DFT results

[PBEsol0] InFeF6 [P-1]: mean atomic volume = 14.2 Å³ per atom
[DFT-LDA] PdSbAs [Pmn21], +0.8% biaxial strain in the (001) plane: mean atomic volume = 20.7 Å³ per atom
[AM05] Sr2CdO3 [Imm2]: mean atomic volume = 15.8 Å³ per atom
[GGA-PBEsol] SrNiCl6 [R-3m]: mean atomic volume = 23.2 Å³ per atom
[BEEF-vdW] Cu2FeCl4 [I-42m]: mean atomic volume = 23.5 Å³ per atom
[SCAN+rVV10] MgPtPdSi [F-43m]: mean atomic volume = 14.0 Å³ per atom
[PET-OMAD-S (machine-learned potential)] Sr3PbS4 [Pm-3m]: mean atomic volume = 26.4 Å³ per atom
[r²SCAN] TiCu2Ge [P4/mmm]: mean atomic volume = 13.6 Å³ per atom
[GGA-PBEsol] SrCdZn2Si2 [P-3m1]: mean atomic volume = 19.8 Å³ per atom
[PET-OMat-S (machine-learned potential)] ordered In0.25Al0.75P0.5As0.5 [Pmm2]: mean atomic volume = 23.5 Å³ per atom
[MACE-MPA-0 (machine-learned potential)] Sc6Bi2SbS3 [C2/m]: mean atomic volume = 21.7 Å³ per atom
[rSCAN] hcp cadmium [P63/mmc]: mean atomic volume = 21.8 Å³ per atom; vs experiment: volume 21.59 Å³/atom (diffraction)